DFT results

Formula, Space group, Case, Method, Remark, Result, expt.
SnHg2SiP4, No. 39, -, PET-MAD-S 1.6+D3(BJ) (machine-learned potential), -, enthalpy of formation -0.04 eV/atom, -
In2Pd2Au7, No. 71, -, MACE-MPA-0 (machine-learned potential), -, min. optical phonon freq. at Γ (imag. as negative) 43.33 cm-1, -
corundum-type Mg4Ta2O9, P-3c1, -1.5% biaxial strain in the (0001) plane, MACE-MPA-0 (machine-learned potential), -, volume 10.9 Å³ per atom, unstrained Mg4Ta2O9 (P-3c1): volume = 10.82 Å³/atom (diffraction)
BePb3S2Se2, No. 160, -, DFT-PBEsol, -, mass per unit volume 7.459 g/cc; mean nearest-neighbour distance 2.730 angstrom; unit cell dimension a 3.963 angstrom; length of lattice vector c 41.87 angstrom; mean Be-site bond distance (CN = 6) 2.621 angstrom, -
SnZr2, No. 129, on the lattice of Zr2Ge, DFT-r2SCAN, -, D(E) averaged from about 0.2 eV below to about 0.2 eV above EF 0.597 states/eV per atom; G_VRH 43.39 GPa; VRH Young's modulus 120.1 GPa; elastic modulus C11 186.9 GPa; elastic modulus C12 173.0 GPa; elastic modulus C13 131.6 GPa, -
Fe5Co, No. 38, -, DFT-PBEsol, doubtful, volume 9.9 Å³ per atom, -
CsCrO2, Fd-3m, -, r2SCAN+rVV10, -, D(E) averaged from about 0.2 eV below to about 0.2 eV above EF 0.506 states/eV per atom; spin polarization ratio near the Fermi energy 100 %; max. atomic spin moment ms 2.466 Bohr magnetons, -
NiCoAl4, P3m1, -, PET-OMat-S (machine-learned potential), -, min. optical phonon freq. at Γ (imag. as negative) 74.93 cm-1, -
Li2PtY3, No. 164, -, DFT-PBEsol, -, volume 22.0 Å³ per atom, -
TiIrO4, P-421m, -, SevenNet-l3i5 (machine-learned potential), -, energy per atom referenced to the I41md atomic arrangement 8.846 meV atom⁻¹, -
NiPd4Fe4, No. 139, -, MACE-MPA-0 (machine-learned potential), -, min. optical phonon freq. at Γ (imag. as negative) 98.03 cm-1, -
Ag3Cs2FrSb2, No. 166, -, DFT-r2SCAN, -, enthalpy of formation -0.43 eV/atom, -
Ru2CoNiSi4, Cmmm, +0.5% biaxial strain in the (010) plane, DFT-PBEsol, "doubtful: the average over energy may be far from the value at the Fermi level itself, and can even change the other way", D(E) averaged from about 0.2 eV below to about 0.2 eV above EF 0.648 states/eV per atom, -
TiCo6Pt5, Cmmm, -, r2SCAN+rVV10, doubtful, enthalpy of formation -0.23 eV/atom, -
Ni2TiSi6, No. 164, -, r2SCAN+rVV10, -, D(E) averaged from about 0.2 eV below to about 0.2 eV above EF 0.361 states/eV per atom, -
Ga2S2Se, No. 166, -, r2SCAN+D3(BJ), -, mass per unit volume 4.777 g/cc; mean nearest-neighbour distance 2.426 angstrom; unit cell dimension a 3.579 angstrom; length of lattice vector c 26.56 angstrom; mean Ga-site bond distance (CN = 3) 2.347 angstrom, -
Ce2Se2BrCl, No. 115, -1% uniaxial strain along [001], PET-OMat-S (machine-learned potential), -, volume 26.0 Å³ per atom, -
PdPt2Si2, No. 127, -, r2SCAN+rVV10, -, D(E) averaged from about 0.2 eV below to about 0.2 eV above EF 0.129 states/eV per atom, -
AlPdMg2, No. 123, -, SevenNet-0 (machine-learned potential), -, elastic modulus C44 43.64 GPa; Hill-averaged Poisson ratio 0.348, -
Au2Mo3, No. 139, on the lattice of Nb3Au2, DFT-r2SCAN, -, B0 110 GPa, -
UPdGa, P-62m, -, SevenNet-0 (machine-learned potential), -, enthalpy of formation -0.40 eV/atom, -
WMoBaO6, No. 162, -, DFT-r2SCAN, -, enthalpy of formation -2.45 eV/atom, -
rhombohedral KNbO3, R3m, -3% biaxial strain in the (11-20) plane, SCAN+rVV10, -, me* 0.47 m0, -
SrPb5Te6, C2/m, -1.5% biaxial strain in the (001) plane, DFT-HSE06, -, theoretical minimum direct band gap 1.496 eV; total energy per atom referenced to zero strain 2.921 meV atom⁻¹; mean in-plane normal stress in the tension-positive convention -0.886 GPa, -